DFT results

According to PBE, MgZn<sub>3</sub>O<sub>4</sub> [Cc] (remark: doubtful: it includes the strain energy of another functional's geometry) has an energy measured from that of the Cm ordering with an unlike-pair fraction of 42% of 0.099 meV/atom.
According to LDA, C15 ScAl2 [Fd-3m] (+4.5% biaxial strain in the (001) plane, other dimensions held) has a DOS near E<sub>F</sub> (about ±0.2 eV) of 0.645 states/eV per atom, a strain-induced change in total energy of 47.68 meV/atom and an avg. in-plane stress (+ = tension) of 8.872 GPa.
According to PBE+D3(BJ), Se [Pbam] has a DOS near E<sub>F</sub> (about ±0.2 eV) of 0.494 states/eV per atom and an energy per atom referenced to the P3121 structure of 102.8 meV/atom.
At the PBE+U level, CsYV<sub>2</sub>O<sub>7</sub> [Pmc2<sub>1</sub>] shows a net spin moment of 0.00 μB per atom.
At the EAM (force field) level, TiW [Cmmm] (+2.4% shear strain between [010] and [100]) shows a strain-induced change in total energy of 3.312 meV/atom and a tangential stress of 2.636 GPa.
At the SevenNet-0 (machine-learned potential) level, antiperovskite Cr<sub>3</sub>GaN (remark: without LO-TO splitting) shows an ω<sub>max</sub>(Γ) of 611 cm^-1.
According to r2SCAN, HfTaSi2 [R-3m] has a ΔH<sub>f</sub> of -0.34 eV atom⁻¹.
At the HSE06@PBE level, CaGa<sub>2</sub>P<sub>2</sub> [P6<sub>3</sub>/mmc] (under biaxial strain of +0.8% in the (0001) plane) shows a calculated bandgap energy of 0.71 eV.
According to SevenNet-l3i5+D3(BJ) (machine-learned potential), CdZn<sub>4</sub>Te<sub>5</sub> [R3m] has a lowest optical phonon frequency at Γ (imaginary shown as negative) of 22.66 cm^-1.
At the r²SCAN+rVV10 level, Cr<sub>2</sub>GeO<sub>4</sub>F<sub>2</sub> [Pnma] (remark: not the ground state) shows a net spin moment of 0.67 μB per atom.
At the PBEsol level, Li<sub>3</sub>Ni<sub>3</sub>TeO<sub>8</sub> [R-3m] shows a DOS near E<sub>F</sub> (about ±0.4 eV) of 0.239 states/eV per atom, a spin polarization P close to the Fermi level of 71.93 % and a maximum atom-resolved spin moment of 1.268 μB.
According to PET-OMat-S (machine-learned potential), EuMn<sub>2</sub>Sb<sub>2</sub> [P3m1] (pressure: 6 GPa) has a mean atomic volume of 21.7 Å3/atom. Measurements on EuMn2Sb2 (P-3m1) at ambient pressure find a volume of 27.71 Å³/atom (diffraction).
At the HSE06 level, a two-dimensional structure of SnPtS<sub>4</sub> shows a VBM depth below vacuum of 6.79 eV.
According to PBE, Ca<sub>6</sub>MnN<sub>5</sub> [P6<sub>3</sub>/mcm] (FM spin arrangement) has a maximum atom-resolved spin moment of 1.708 μB.
At the PBE level, Pt<sub>2</sub>Pd<sub>2</sub>GeSi<sub>3</sub> [Pm] (under biaxial strain of +1% in the (001) plane) shows a DOS near E<sub>F</sub> (about ±0.2 eV) of 0.248 states/eV per atom, a strain-induced change in total energy of 2.034 meV/atom and an avg. in-plane stress (+ = tension) of 2.091 GPa.
According to B3LYP, magnesium metatitanate [R3m] has a calculated lowest direct bandgap of 5.103 eV. In the lab, MgTiO3 (R-3) shows a band gap of 3.7 eV (298 K).
At the Tersoff (force field) level, GeSi<sub>5</sub> [Pmma] (pressure: 3 GPa) (remark: without LO-TO splitting) shows an ω<sub>max</sub>(Γ) of 553 cm^-1.
At the r2SCAN level, YNbC2 [R-3m] (remark: doubtful: it includes the strain energy of another functional's geometry) shows a ΔH<sub>f</sub> of -0.62 eV atom⁻¹.
According to r²SCAN+D3(BJ), Ga<sub>3</sub>AlP<sub>4</sub> [Cm] has a directional harmonic mean hole mass ⟨1/m<sub>h</sub>*⟩⁻¹ of 0.259 m0.
At the PBEsol level, Mo<sub>6</sub>RuNi [Pm-3] shows a mean atomic volume of 14.6 Å3/atom.
At the optB88-vdW level, Al<sub>2</sub>AsSb [R3m] (+2% [11-20] uniaxial strain, lateral dimensions fixed) shows a strain-induced change in total energy of 3.447 meV/atom and a σ<sub>uniaxial</sub> (tensile > 0) of 2.014 GPa.
According to PBEsol, Y2O3 [P6/mmm] (started as P-62m) has an energy per atom referenced to the P-3m1 structure of 174.3 meV/atom.
At the PBE level, HfTaNbN<sub>3</sub> [Cm] (applied [001]–[010] shear of +2.25%) shows a DOS near E<sub>F</sub> (about ±0.4 eV) of 0.321 states/eV per atom, a strain-induced change in total energy of 2.909 meV/atom and a tangential stress of 3.776 GPa.
At the PBEsol level, trigonal potassium fluorogermanate (+1.5% [0001] uniaxial strain, lateral dimensions fixed) shows an effective mass of electrons of 0.66 m0.